Within AM05, SrCaAl (space group #129) is found to have an atomic volume of 34.8 Å3/atom.

Within vdW-DF-cx, BaCaZnIn (space group #216) is found to have an atomic volume of 30.5 Å3/atom.

TeS2 (space group #5) (at 4 GPa) was studied in rev-vdW-DF2, where its atomic volume equals 22.3 Å3/atom.

BaLa3Al8 (space group #156) was studied in TM, where its atomic volume equals 22.6 Å3/atom.

Within PBEsol, CsCl-type PdAl is found to have an atomic volume of 14.1 Å3/atom.

Within SevenNet-0 (machine-learned potential), BiSO3F (space group P21/m) is found to have an atomic volume of 17.7 Å3/atom.

CuCdZnO3 (space group P-3m1) was studied in vdW-DF2, where its atomic volume equals 11.9 Å3/atom.

Within PET-OMat-S (machine-learned potential), CsNbO3 (space group #99) is found to have an atomic volume of 18.9 Å3/atom. Experimentally, CsNbO3 (P21/c) has a volume of 18.67 Å³/atom (diffraction).

Within MACE-MPA-0 (machine-learned potential), La5LiS8 (space group #82) is found to have an atomic volume of 23.5 Å3/atom.

Within PET-OMat-S (machine-learned potential), ordered Ta0.5Nb1.5Sn (space group #38) is found to have an atomic volume of 19.4 Å3/atom.

Within MACE-MPA-0 (machine-learned potential), Co2NiAl (space group #123) (at 3 GPa) is found to have an atomic volume of 11.1 Å3/atom.

Within SevenNet-0 (machine-learned potential), VFeSb (space group P63/mmc) (remark: doubtful: the cells may differ in a second way, such as a distortion that only some of them made, so their differences needn't come from the stated change) is found to have an atomic volume of 14.6 Å3/atom.

Within r2SCAN, Mg2AgAlS4 (space group #121) is found to have an atomic volume of 22.0 Å3/atom.

PdSn2 (space group #225) was studied in r2SCAN, where its atomic volume equals 22.7 Å3/atom. Measurements on PdSn2 (I41/acd) find a volume of 21.37 Å³/atom (diffraction).

Within r2SCAN, Zr2CN (space group #51) is found to have an atomic volume of 12.5 Å3/atom.

SrTa2SO5 (space group #8) was studied in HSE06, where its atomic volume equals 16.0 Å3/atom.

Pd5AuIn2 (space group I4/mmm) was studied in r2SCAN, where its atomic volume equals 16.3 Å3/atom.

Within PET-OMAD-S (machine-learned potential), CaYPt2Cd (space group #5) is found to have an atomic volume of 21.3 Å3/atom.

Within r²SCAN+D3(BJ)-ATM, Pt3CuAl2 (space group #156) is found to have an atomic volume of 14.5 Å3/atom.

Within OFR2, MgHf3N4 (space group Pm-3m) is found to have an atomic volume of 11.1 Å3/atom.

Within LDA, AlHF2 (space group C2/c) is found to have an atomic volume of 9.7 Å3/atom.

Within PET-OMat-S (machine-learned potential), rock salt VC is found to have an atomic volume of 9.0 Å3/atom. Measurements on it find a volume of 9.14 Å³/atom (diffraction).

Within r²SCAN+rVV10, InGeTe (space group #166) is found to have an atomic volume of 31.1 Å3/atom.

Within optB88-vdW, La2Si3 (space group #44) is found to have an atomic volume of 25.1 Å3/atom.

Within r2SCAN, V2Mo (space group #69) is found to have an atomic volume of 14.0 Å3/atom.

SrYRu2Si2 (space group P4mm) was studied in BEEF-vdW, where its atomic volume equals 21.4 Å3/atom.

LiYS2 (space group I41/amd) (-0.8% biaxial strain in the (001) plane) was studied in LDA, where its atomic volume equals 19.0 Å3/atom.

Sr2YAgSe4 (space group #10) (at 8 GPa) was studied in vdW-DF-cx, where its atomic volume equals 24.0 Å3/atom.

Within PBEsol, Zn4SeS2Te (space group #82) (+2% biaxial strain in the (100) plane) is found to have an atomic volume of 22.3 Å3/atom.

CuAg2SnTe4 (space group #121) was studied in SevenNet-l3i5 (machine-learned potential), where its atomic volume equals 32.0 Å3/atom.

SrNiF6 (space group #166) was studied in r2SCAN, where its atomic volume equals 12.1 Å3/atom. Experimentally, it has a volume of 12.02 Å³/atom (diffraction).

Within SevenNet-l3i5 (machine-learned potential), Hf3Nb5Ru4 (space group I4/mmm) (-2% uniaxial strain along [001]) is found to have an atomic volume of 17.7 Å3/atom.